DFT results

- BaSiN₂ in #64: PBEsol volume 14.9 Å³ per atom; vs expt.: volume = 15.09 Å³/atom (150 K, diffraction)
- TaVIr₂O₈ in #71, -1% isotropic strain within the (001) plane: HISS (remark: doubtful) energy relative to the unstrained cell 5.409 meV/atom, mean in-plane stress, positive in tension -8.397 GPa
- Al2NP in R3m, -3% biaxial strain in the (0001) plane: r2SCAN theoretical band gap 0.00 eV
- LaYRhCu in #38: PBEsol bulk modulus 79 GPa
- Cd₅HgSe₆ in #157: SOGGA11-X theoretical band gap 2.93 eV
- BiInO₃ (bismuth indate) in #8: MACE-MPA-0 (machine-learned potential) formation energy -1.51 eV per atom
- GaS (gallium monosulfide) in #42: r2SCAN+D3(BJ) formation energy -0.83 eV per atom; vs expt.: GaS (P63/mmc): formation enthalpy = -46.4 kcal/mol (298 K, combustion calorimetry)
- Cs₂KRbAu₄Se₄ in #44: vdW-DF3-opt2 theoretical band gap 1.56 eV
- LN-type zinc metatitanate: PET-OMAD-S+D3(BJ) (machine-learned potential) mean lattice thermal conductivity at 300 K 4.570 W/(m K), lattice thermal conductivity across the c axis at 300 K 4.295 W/(m K), lattice thermal conductivity along the c axis at 300 K 5.121 W/(m K), mean lattice thermal conductivity at 300 K with a single isotope of each element 4.603 W/(m K)
- Sc₃AlN₄ in #59: r2SCAN theoretical band gap 0.65 eV
- Ti₃S₂Te₄ in #156: r2SCAN+rVV10 lowest optical phonon at the zone centre (negative if imaginary) 20.36 cm⁻¹
- wurtzite CdSe in P63mc, +2% biaxial strain in the (10-10) plane, other dimensions held: vdW-DF energy relative to the unstrained cell 7.194 meV/atom, mean in-plane stress, positive in tension 1.766 GPa
- BaSiS₃ in #12: PBEsol formation energy -1.38 eV per atom
- Sc₃In₂N₅ in #166: r2SCAN+rVV10 formation energy -1.34 eV per atom
- Sc₃HfZr₂Ru₆ in #71: HSE06 theoretical band gap 0.00 eV
- LaW₂Si₂C in #123: HSE06 bulk modulus 195 GPa